{"formula": "SnSi3 (tin silicide)", "sg": "P3m1, trigonal", "xc": "PBEsol", "mean atomic volume [A^3/atom]": 23}
{"formula": "InAu2Sb (indium gold antimonide)", "sg": "R-3m, rhombohedral", "xc": "BEEF-vdW", "mean atomic volume [A^3/atom]": 25}
{"formula": "CsMgP (cesium magnesium phosphide)", "sg": "P4/nmm, tetragonal", "xc": "PBEsol", "mean atomic volume [A^3/atom]": 28}
{"formula": "Ba2N2Te", "sg": "C2/m, monoclinic", "xc": "HISS", "mean atomic volume [A^3/atom]": 28}
{"formula": "B1 indium arsenide", "case": "ε_[110] = -3%, uniaxial", "xc": "r2SCAN", "mean atomic volume [A^3/atom]": 23, "experiment": "unstrained InAs (F-43m): volume 27.79 Å³/atom (diffraction)"}
{"formula": "Bi2In2S (bismuth indium sulfide)", "sg": "R-3m, rhombohedral", "xc": "LDA", "mean atomic volume [A^3/atom]": 27}
{"formula": "Ge5SiC2", "sg": "R3m, rhombohedral", "xc": "r2SCAN+rVV10", "mean atomic volume [A^3/atom]": 17}
{"formula": "Hf6Ag5Au", "sg": "Cmm2", "xc": "HSE06", "mean atomic volume [A^3/atom]": 20}
{"formula": "ReSSe", "sg": "F-43m", "xc": "PBEsol", "mean atomic volume [A^3/atom]": 18}
{"formula": "zinc-blende lead telluride", "xc": "r2SCAN", "mean atomic volume [A^3/atom]": 48, "experiment": "PbTe (Fm-3m): volume 33.73 Å³/atom (diffraction)"}
{"formula": "RuW2C2N", "sg": "Amm2, orthorhombic", "xc": "r2SCAN", "mean atomic volume [A^3/atom]": 10}
{"formula": "Cs4Pt2S2TeSe", "sg": "Cm, monoclinic", "case": "at a pressure of 8 GPa", "xc": "PET-OMAD-S (machine-learned potential)", "mean atomic volume [A^3/atom]": 26}
{"formula": "Zr-Nb compound ZrNb3", "sg": "Fm-3m, cubic", "xc": "MACE-MPA-0 (machine-learned potential)", "mean atomic volume [A^3/atom]": 19}
{"formula": "Ca2SeF2", "sg": "P-3m1, trigonal", "xc": "PBEsol", "mean atomic volume [A^3/atom]": 18}
{"formula": "Ti3Sn", "sg": "Pm-3m", "case": "+1.6% biaxial strain in the (001) plane", "xc": "WC", "mean atomic volume [A^3/atom]": 17}
{"formula": "GaAlB2P4", "sg": "Amm2", "case": "-2% biaxial strain in the (001) plane", "xc": "r2SCAN", "mean atomic volume [A^3/atom]": 15}
{"formula": "WMoSi2 (tungsten molybdenum silicide)", "sg": "Imm2, orthorhombic", "xc": "rMS-RPBEl", "mean atomic volume [A^3/atom]": 15}
{"formula": "BiSbSTeSe", "sg": "Cm, monoclinic", "case": "(100) in-plane biaxial strain of +2%", "xc": "r2SCAN+D3(BJ)", "mean atomic volume [A^3/atom]": 30}
{"formula": "In3Al2N2P3", "sg": "R3m, rhombohedral", "case": "ε_[1-100] = +1.2%, uniaxial", "xc": "PET-OMAD-S (machine-learned potential)", "mean atomic volume [A^3/atom]": 19}
{"formula": "Ti5Pd", "sg": "Cmmm", "xc": "PBEsol", "mean atomic volume [A^3/atom]": 16}
{"formula": "KBa2AgBr6 (potassium barium silver bromide)", "sg": "R3, rhombohedral", "xc": "r2SCAN+SOC", "mean atomic volume [A^3/atom]": 38}
{"formula": "Al3P2As", "sg": "I-4m2, tetragonal", "case": "at a pressure of 3 GPa", "xc": "PBEsol", "mean atomic volume [A^3/atom]": 21}
{"formula": "CsRb3Br3I", "sg": "Amm2", "xc": "AM05", "mean atomic volume [A^3/atom]": 47}
{"formula": "GaAl3AsSb3", "sg": "R3m, rhombohedral", "xc": "HSE06", "mean atomic volume [A^3/atom]": 28}